formula & symmetry & system & method & remark & result & lab value \\
\hline
Ti6BSnSi & P-6 & - & PET-OMat-S (machine-learned potential) & - & volume 15.8 A^3/atom & - \\
Ga₄Sb₃Bi & Amm2, #38 & - & DFT (PBE) & - & D_calc 5.755 g/cm3; average nearest-neighbour interatomic distance 2.701 Å; a 4.437 Å; b-axis lattice constant 8.870 Å; cell parameter along the c axis 12.51 Å; d_min(Bi–any atom) 2.744 Å & - \\
Sc₄AlInN₆ & Pm, #6 & - & RPBE & doubtful: it includes the strain energy of another functional's geometry & E_form -1.39 eV atom⁻¹ & - \\
NiCu₃ & R-3m, #166 & (0001) plane strained biaxially by +0.5% & CHGNet 0.3.0 (machine-learned potential) & - & volume 11.6 A^3/atom & - \\
Ru₄Ge₃Si & R3, #146 & (0001) plane strained biaxially by +2%, remaining dimensions unchanged & HSE06@PBE & doubtful: the step to a band edge, which was taken from another method's bands, may not hold here & calculated lowest direct bandgap 0.295 eV & - \\
ScLuO₃ & R-3c, #167 & - & vdW-DF2 & - & electron effective mass 0.76 m_0 & - \\
L11 NiCu & - & -2.4% [1-100] uniaxial strain, lateral dimensions fixed & EAM (force field) & - & energy relative to the unstrained structure 6.156 meV per atom; uniaxial stress (tension positive) -7.520 GPa & - \\
Al₂PAs & P-4m2, #115 & - & PET-OMAD-S (machine-learned potential) & - & minimum optical phonon frequency ω_min at the Γ point (imaginary modes negative) 108.3 cm⁻¹ & - \\
MnFe₅ & P-3m1, #164 & (0001) plane strained biaxially by -0.75% & MACE-MPA-0 (machine-learned potential) & - & energy relative to the unstrained structure 1.358 meV per atom; average in-plane normal stress (+ tensile, − compressive) -2.533 GPa & - \\
NiAs-type rhodium monotelluride & - & - & DFT (PBEsol) & - & D_calc 9.831 g/cm3; average nearest-neighbour interatomic distance 2.704 Å; a 4.006 Å; cell parameter along the c axis 5.602 Å; Rh-site bond length averaged over the 8 nearest neighbours 2.728 Å & a = 3.99, c = 5.66 Å (diffraction) \\
W₃NbS₈ & P-6m2, #187 & - & DFT (PBE) & doubtful & DOS near E_F (about ±0.4 eV) 0.185 states/eV per atom & - \\
wurtzite indium nitride & - & - & DFT (PBE) & - & E_form -0.05 eV atom⁻¹ & formation enthalpy -0.0911 eV/atom (298 K) \\
Bi₃Fe₂CoO₉ & C2/m, #12 & - & PBE+U & - & a 17.69 Å; b-axis lattice constant 7.945 Å; cell parameter along the c axis 5.624 Å; ∠(a, c) of the conventional cell 107.5 ° & - \\
VTe2 & - & sheet & SevenNet-l3i5 (machine-learned potential) & - & E_form -0.33 eV atom⁻¹ & - \\
tetragonal VIr & - & (001) plane strained biaxially by -0.75% & PET-OMat-S (machine-learned potential) & - & minimum optical phonon frequency ω_min at the Γ point (imaginary modes negative) 166.3 cm⁻¹ & - \\
SrMgDySbO6 & F-43m & - & DFT (PBE) & - & E_form -2.22 eV atom⁻¹ & - \\
Sb₄SSe₂Te₃ & Cm, #8 & (001) plane strained biaxially by +2%, remaining dimensions unchanged & revPBE+D3(BJ) & - & calculated E_g 0.16 eV & - \\
MnFeCo & I4mm & - & DFT (PBE) & - & E_form 0.05 eV atom⁻¹ & - \\
MgZn₂O₃ & Cm, #8 & - & DFT (PBE) & - & a 11.94 Å; b-axis lattice constant 3.299 Å; cell parameter along the c axis 7.752 Å; D_calc 4.562 g/cm3; average nearest-neighbour interatomic distance 1.992 Å; ∠(a, c) of the conventional cell 104.4 ° & - \\
SrPbH₄ & P-6m2, #187 & - & DFT-LDA & doubtful & DOS near E_F (about ±0.2 eV) 0.051 states/eV per atom & - \\
CO₂ (carbon dioxide) & P4₂/mnm, #136 & - & DFT (PBE) & - & total energy with respect to the P41212 structure 945.4 meV per atom & - \\
A15 Zr3Au & Pm-3n & - & SevenNet-0 (machine-learned potential) & - & volume 21.2 A^3/atom & volume 20.64 Å³/atom (diffraction) \\
TaSiCSn & Pmm2, #25 & - & PET-MAD-S 1.6 (machine-learned potential) & - & minimum optical phonon frequency ω_min at the Γ point (imaginary modes negative) 73.49 cm⁻¹ & - \\
SnGeSb4Te8 & C2/m & - & MACE-MPA-0 (machine-learned potential) & - & volume 31.2 A^3/atom & - \\